DFT results

Q: What does PBEsol give for hafnium carbide (R3m) (under biaxial strain of +1.2% in the (11-20) plane)?
A: The cell volume per atom is 16 Å³ per atom.

Q: What does SevenNet-0 (machine-learned potential) give for Mo₅RuAl₂ (P-4m2) (under biaxial strain of -0.8% in the (110) plane)?
A: The cell volume per atom is 15 Å³ per atom.

When NiAl (Pm-3m) is measured, the volume is 11.96 Å³/atom (diffraction).
Task: estimate the AM05 result for B2 nickel monoaluminide.
Answer: cell volume per atom 12 Å³ per atom

Q: What does r2SCAN give for In₂BAs₃ (P3m1)?
A: The cell volume per atom is 24 Å³ per atom.

Q: What does PBE+U give for Na₂V₂CrO₇ (P-42₁m)?
A: The cell volume per atom is 16 Å³ per atom.

Task: estimate the PET-OMat-S (machine-learned potential) result for Nb₂PtPdSi₂ (Pmn2₁).
Answer: cell volume per atom 15 Å³ per atom

Q: What does CHGNet 0.3.0 (machine-learned potential) give for ScTiAl₂O₆ (I-42m) (pressure: 5 GPa)?
A: The cell volume per atom is 9 Å³ per atom.

Task: estimate the PBEsol result for SnGe2Se3 (P-3m1).
Answer: cell volume per atom 23 Å³ per atom

Task: estimate the Stillinger-Weber (force field) result for Zn₂SeTe (P-4m2).
Answer: cell volume per atom 26 Å³ per atom

Q: What does PBE give for TaNbCN (P-6) (uniaxial strain ∥ [0001]: +1%)?
A: The cell volume per atom is 12 Å³ per atom.

Q: What does PET-MAD-S 1.6 (machine-learned potential) give for Al3B5As8 (Cm)?
A: The cell volume per atom is 17 Å³ per atom.

Task: estimate the r2SCAN result for TaVN₂ (Amm2).
Answer: cell volume per atom 10 Å³ per atom

Task: estimate the PBEsol+D3(BJ) result for Mg₅S₃Te₂ (I-4m2) (remark: doubtful: it relaxed to a cell whose proportions differ from the given one's by over 8%).
Answer: cell volume per atom 26 Å³ per atom

In experiments on YS (Fm-3m), the volume is 20.65 Å³/atom (diffraction).
Q: What does rSCAN give for rock-salt yttrium monosulfide (Fm-3m)?
A: The cell volume per atom is 21 Å³ per atom.

Experimentally, AlN (P63mc) has a volume of 10.43 Å³/atom (diffraction).
Task: estimate the r²SCAN+D4 result for wurtzite AlN (P63mc).
Answer: cell volume per atom 10 Å³ per atom

Q: What does PBE give for Li₄ReO₄ (I4/m)?
A: The cell volume per atom is 10 Å³ per atom.